First-principles data

## PbSnO2, sheet
DFT (PBE) results
hole effective mass (harmonic mean over directions): 3.790 m₀

## Cd2ZnSe3 (Imm2)
DFT (PBEsol) results
Debye temperature from elastic constants: 207.0 K

## orthorhombic Sn<sub>2</sub>HfTiO<sub>6</sub> (Amm2)
PW91 results
hole effective mass (harmonic mean over directions): 0.540 m₀

## omega-Ta
PET-OMat-S (machine-learned potential) results
single-crystal elastic constant C44: 4.67 GPa
Voigt-Reuss-Hill Poisson ratio ν<sub>VRH</sub>: 0.404
observed: Ta (body-centered cubic, Im-3m): Poisson's ratio 0.35

## ReLi2Cl6 (R-3)
DFT-LDA results
remark: not the ground state; without LO-TO splitting
highest-frequency Γ mode without LO–TO splitting: 365 cm^-1

## tetragonal GdRu<sub>2</sub>Ge<sub>2</sub> (I4/mmm), +0.5% biaxial strain in the (001) plane
SevenNet-0 (machine-learned potential) results
volume: 18.4 Å³ per atom

## tetragonal FeS (P4/nmm)
DFT-LDA results
remark: doubtful: it includes the strain energy of another functional's geometry
E<sub>f</sub>: -0.79 eV/atom
observed: FeS (troilite, P-62c): formation enthalpy -100 kJ/mol (298.15 K)

## BiRuLa2O6 (R3), at 7.5 GPa
SCAN results
net magnetic moment μ: 0.10 μ_B/atom

## TaWMoP3 (P3m1)
PET-OMat-S (machine-learned potential) results
E<sub>f</sub>: -0.66 eV/atom

## wurtzite BN, +0.75% biaxial strain in the (0001) plane
DFT (PBE) results
remark: without LO-TO splitting
highest-frequency Γ mode without LO–TO splitting: 1106 cm^-1
observed: unstrained BN (hexagonal, AA' stacking, P63/mmc): highest zone-centre phonon 1366 cm⁻¹ (Raman spectroscopy)

## Na2HgGeO4 (Pmm2)
MACE-MPA-0 (machine-learned potential) results
E<sub>f</sub>: -1.24 eV/atom

## hexagonal InGaSSe (P-6m2)
r2SCAN+D3(BJ) results
remark: doubtful: it includes the strain energy of another functional's geometry
E<sub>f</sub>: -0.71 eV/atom

## H2NiO2 (P-3m1), +0.75% biaxial strain in the (0001) plane
vdW-DF-C09 results
lowest zone-center optical phonon frequency (negative if imaginary): 330.5 cm^-1

## Ti3Pt3GeSi2 (P-62m)
DFT (PBE) results
remark: doubtful: it includes the strain energy of another functional's geometry
E<sub>f</sub>: -0.88 eV/atom

## EuRu2BP (Cmcm)
PBE+U results
net magnetic moment μ: 1.36 μ_B/atom

## hexagonal CaZnGeSb<sub>2</sub> (P-6m2)
DFT (PBEsol) results
DOS within ~0.2 eV of E<sub>F</sub>: 0.338 states/eV per atom

## Mg3Al2N4 (C2/c), -2.25% biaxial strain in the (010) plane
DFT (PBEsol) results
strain energy per atom: 5.221 meV atom⁻¹
average of the two in-plane principal stresses (tension taken as positive): -3.341 GPa

## rhombohedral MgZnGe<sub>2</sub>O<sub>6</sub> (R3), -1% biaxial strain in the (0001) plane
DFT (PBEsol) results
lattice strain perpendicular to the (0001) planes: 0.694 %

## orthorhombic Al<sub>4</sub>P<sub>2</sub>AsSb (Pmm2)
DFT (PBEsol) results
remark: doubtful: it includes the strain energy of another functional's geometry
E<sub>f</sub>: -0.39 eV/atom

## CrCoSi6P6 (P21)
DFT (PBE) results
volume: 16.4 Å³ per atom

## TaNbRu2 (P4/mmm)
PET-OMat-S (machine-learned potential) results
bulk modulus B<sub>0</sub>: 225 GPa

## tetragonal Pb<sub>2</sub>ZrTiO<sub>6</sub> (P4mm), at 2.5 GPa
r2SCAN meta-GGA results
calculated minimum direct band gap: 2.389 eV

## K3ZnH5 (I4/mcm), +1.5% biaxial strain in the (100) plane
DFT (PBEsol) results
calculated bandgap energy: 3.51 eV

## orthorhombic NbSe<sub>2</sub>F (P2<sub>1</sub>2<sub>1</sub>2<sub>1</sub>)
DFT (PBEsol) results
hole effective mass (harmonic mean over directions): 0.708 m₀
relative total energy (Amm2 phase taken as zero): -46.35 meV atom⁻¹